G0W0 from HSE06 gives inverse spinel CoGa<sub>2</sub>O<sub>4</sub> (Imma) (r2SCAN+U relaxed structure) a calculated least direct gap of 3.35 eV. When O3PbSr (Pnma) is measured, the band gap is 1.76 eV (optical). B3LYP predicts that orthorhombic perovskite O<sub>3</sub>PbSr has a calculated least direct gap of 1.65 eV. Experimentally, GaSb (F-43m) has a band gap of 0.73 eV (zincblende, 300 K). HSE06, corrected for spin-orbit coupling gives zinc-blende GaSb (F-43m) a calculated least direct gap of 0.50 eV. HLE17 predicts that O<sub>11</sub>Pr<sub>2</sub>Te<sub>4</sub> (C2/c) (geometry optimized with r2SCAN) (remark: 4f levels left out) has a calculated least direct gap of 4.15 eV. Experimentally, CuN3 (I41/a) has a band gap of 4.17 eV. r2SCANh predicts that CuN<sub>3</sub> (I4<sub>1</sub>/a) (geometry optimized with r2SCAN) has a calculated least direct gap of 2.07 eV. LC-ωPBE predicts that RbSe<sub>2</sub>Tb (R-3m) (structure relaxed with r2SCAN+rVV10) (remark: 4f levels left out) has a calculated least direct gap of 8.36 eV. As measured, K4Nb6O17 (Pna21) has a band gap of 3.3 eV (approximate value). r2SCAN0 predicts that K<sub>4</sub>Nb<sub>6</sub>O<sub>17</sub> (Pna2<sub>1</sub>) has a calculated least direct gap of 5.52 eV. r2SCANh predicts that zinc-blende BeS (F-43m) (on the r2SCAN structure) has a calculated least direct gap of 6.88 eV. In the lab, O3ScTb (Pnma) shows a band gap of 5.61 eV (film, ellipsometry). DFT (r2SCAN) gives O<sub>3</sub>ScTb (Pnma) (remark: 4f levels left out) a calculated least direct gap of 5.07 eV. DFT (r2SCAN) gives alunite (Al<sub>3</sub>H<sub>6</sub>KO<sub>14</sub>S<sub>2</sub>) a calculated least direct gap of 7.03 eV. DFT (r2SCAN) gives calcite-type FeBO3 (R-3c) a calculated least direct gap of 1.77 eV. r2SCAN0 gives YbCl2 (Pbca) a calculated least direct gap of 4.42 eV. As measured, AgCd2GaS4 (Pmn21) has an optical gap of 2.15 eV (orthorhombic, 300 K). hybrid DFT (HSE06) predicts that wurtz-stannite AgCd<sub>2</sub>GaS<sub>4</sub> has a calculated least direct gap of 2.22 eV. When CaMoO4 (I41/a) is measured, the band gap is 4.5 eV (tetragonal scheelite, single crystal, optical absorption). HSEsol predicts that scheelite-type CaMoO<sub>4</sub> has a calculated least direct gap of 5.03 eV. AM05 predicts that BaIn<sub>2</sub>La<sub>2</sub>Se<sub>7</sub> (Pbam) has a calculated least direct gap of 0.70 eV. G0W0 from r2SCAN, plus r2SCAN's shift by spin-orbit coupling gives KY(TeO3)2 (Pnma) (on the r2SCAN structure) a calculated least direct gap of 5.29 eV. In the lab, Cs2HgS8Sn3 (P212121) shows a band gap of 2.72 eV (orthorhombic). r2SCANh predicts that Cs<sub>2</sub>HgS<sub>8</sub>Sn<sub>3</sub> (P2<sub>1</sub>2<sub>1</sub>2<sub>1</sub>) has a calculated least direct gap of 2.82 eV. vdW-DF-cx predicts that chalcopyrite As<sub>2</sub>GeMn has a calculated least direct gap of 0.76 eV. MS2 gives Bi<sub>2</sub>CdS<sub>4</sub> (C2/m) a calculated least direct gap of 1.75 eV. PBE+D3 gives spinel ZnCr2S4 (Fd-3m) (remark: D3 may have made this false) a calculated least direct gap of 0.90 eV. As measured, Bi2Te3 (R-3m) has a smallest direct gap of 0.18 eV. r2SCAN0 predicts that rhombohedral Bi2Te3 (R-3m) has a calculated least direct gap of 1.84 eV. As measured, Bi4O12Si3 (I-43d) has an optical gap of 4.35 eV (single crystal, transmission cut-off wavelength). hybrid DFT (HSE06) predicts that eulytine (Bi<sub>4</sub>O<sub>12</sub>Si<sub>3</sub>) has a calculated least direct gap of 5.45 eV. r2SCANh predicts that Li<sub>2</sub>Mo<sub>2</sub>O<sub>11</sub>Se<sub>2</sub> (Pmn2<sub>1</sub>) (geometry optimized with r2SCAN) has a calculated least direct gap of 3.50 eV. revTPSS predicts that Bi2I4O13 (P212121) has a calculated least direct gap of 3.14 eV. HSE06 with spin-orbit coupling predicts that AgK<sub>2</sub>S<sub>4</sub>V (Fddd) (structure relaxed with r2SCAN+rVV10) has a calculated least direct gap of 2.40 eV. G0W0 from r2SCAN, plus r2SCAN's shift by spin-orbit coupling predicts that Na3Sn2ClF6 (R-3c) (on the r2SCAN structure) has a calculated least direct gap of 5.95 eV. DD-RSH-CAM with spin-orbit coupling predicts that ScSI (Pmmn) (on the r2SCAN+rVV10 structure) has a calculated least direct gap of 3.25 eV. r2SCAN+D4 predicts that Rb2Zn3(SeO3)4 (P21/c) has a calculated least direct gap of 4.61 eV. evGW0 gives NaGe3P3 (Pmc21) (on the r2SCAN structure) a calculated least direct gap of 2.39 eV. As measured, CdIn2Te4 (I-4) has a smallest direct gap of 1.25 eV. B3LYP gives defect chalcopyrite CdIn<sub>2</sub>Te<sub>4</sub> (structure relaxed with r2SCAN+rVV10) a calculated least direct gap of 1.92 eV. G0W0 from r2SCAN gives B<sub>3</sub>Ba<sub>6</sub>S<sub>12</sub>Sb (P2<sub>1</sub>/c) (structure relaxed with r2SCAN+rVV10) a calculated least direct gap of 3.99 eV. Experiment gives B12Ga3IK3S12Sm (P6322) an optical gap of 2.35 eV (diffuse reflectance). revTPSS gives B<sub>12</sub>Ga<sub>3</sub>IK<sub>3</sub>S<sub>12</sub>Sm (P6<sub>3</sub>22) (remark: 4f levels left out) a calculated least direct gap of 2.59 eV.